Within WC, tetragonal tin monophosphide (-2% (001) biaxial strain) is found to have an electronic DOS in a window of about ±0.2 eV centered on the Fermi energy of 0.234 states/eV per atom, a ⟨v_F⟩ of 14.00 10⁵ m/s, an E_strained − E_unstrained of 12.09 meV per atom and a mean biaxial stress (tension positive) of -4.515 GPa.
tetragonal Ta-Ni compound TaNi2 (I4/mmm, tetragonal) (pressure: 5 GPa) was studied in DFT-PBE, where its electronic DOS in a window of about ±0.2 eV centered on the Fermi energy equals 0.432 states/eV per atom and its ⟨v_F⟩ equals 4.231 10⁵ m/s.
Within vdW-DF-C09, tetragonal iron nickel boride (FeNiB2) (I-4m2, tetragonal) ((100) biaxial strain, ε_∥ = +3.6%, ε_⊥ = 0) is found to have an electronic DOS in a window of about ±0.2 eV centered on the Fermi energy of 0.656 states/eV per atom, a near-E_F spin polarization of -23.66 % and a maximum atom-resolved spin moment of 1.435 Bohr magnetons.
Within WC, cubic ordered Si0.5Sn0.5 (Pm-3m, cubic) is found to have an electronic DOS in a window of about ±0.2 eV centered on the Fermi energy of 0.541 states/eV per atom and a ⟨v_F⟩ of 13.58 10⁵ m/s.
monoclinic hafnium niobium selenide (HfNbSe4) (P2/m, monoclinic) was studied in PBE+D3(BJ), where its electronic DOS in a window of about ±0.2 eV centered on the Fermi energy equals 0.422 states/eV per atom.
In the lab, Cu2MnSnS4 (I-42m) shows an ordered moment of 4.28 μB (for Mn, at 2 K, by neutron diffraction, on a single crystal). Within RPBE, stannite copper manganese tin sulfide is found to have an electronic DOS in a window of about ±0.2 eV centered on the Fermi energy of 0.130 states/eV per atom, a near-E_F spin polarization of 19.06 % and a maximum atom-resolved spin moment of 3.957 Bohr magnetons.
Y2SbBi (R-3m) was studied in DFT-PBE, where its electronic DOS in a window of about ±0.2 eV centered on the Fermi energy equals 0.154 states/eV per atom and its ⟨v_F⟩ equals 7.482 10⁵ m/s.
Within DFT-PBE, monoclinic Ni-Al compound Ni3Al4 (C2/m, monoclinic) (-2.4% strain along the [100] axis, no transverse cell relaxation) is found to have an electronic DOS in a window of about ±0.2 eV centered on the Fermi energy of 0.484 states/eV per atom.
hexagonal cobalt silicide (Co3Si) (P6_3/mmc, hexagonal) (AFM stacking of FM (0001) layers) was studied in DFT-PBEsol, where its electronic DOS in a window of about ±0.2 eV centered on the Fermi energy equals 1.073 states/eV per atom, its maximum atom-resolved spin moment equals 0.002 Bohr magnetons and its ΔE vs. the FM-initialized calculation equals -17.66 meV per Co atom.
rock-salt zirconium mononitride was studied in AM05, where its electronic DOS in a window of about ±0.2 eV centered on the Fermi energy equals 0.329 states/eV per atom and its ⟨v_F⟩ equals 10.27 10⁵ m/s.
trigonal ordered W0.5Mo0.5N (P-3m1, trigonal) (+2% (11-20) biaxial strain) was studied in revPBE, where its electronic DOS in a window of about ±0.2 eV centered on the Fermi energy equals 0.469 states/eV per atom and its ⟨v_F⟩ equals 7.020 10⁵ m/s.
tetragonal AuHF2 (P4/mmm, tetragonal) was studied in DFT-PBE, where its electronic DOS in a window of about ±0.2 eV centered on the Fermi energy equals 0.210 states/eV per atom and its ⟨v_F⟩ equals 8.802 10⁵ m/s.
Within DFT-PBE, hexagonal Ga2CO (P-6m2, hexagonal) is found to have an electronic DOS in a window of about ±0.2 eV centered on the Fermi energy of 0.100 states/eV per atom.
orthorhombic gold tin antimonide (AuSn8Sb) (C222, orthorhombic) was studied in r2SCAN+rVV10 (remark: doubtful), where its electronic DOS in a window of about ±0.2 eV centered on the Fermi energy equals 0.513 states/eV per atom.
Within DFT (LDA), A7 antimony (+1.5% strain along the [11-20] axis, no transverse cell relaxation) (remark: doubtful) is found to have an electronic DOS in a window of about ±0.2 eV centered on the Fermi energy of 0.061 states/eV per atom.
Within DFT (LDA), tetragonal gadolinium ruthenium germanide (GdRu2Ge2) (I4/mmm, tetragonal) (constrained to the GdRu2Si2 lattice) is found to have an electronic DOS in a window of about ±0.2 eV centered on the Fermi energy of 0.563 states/eV per atom, a near-E_F spin polarization of -10.55 % and a maximum atom-resolved spin moment of 6.918 Bohr magnetons.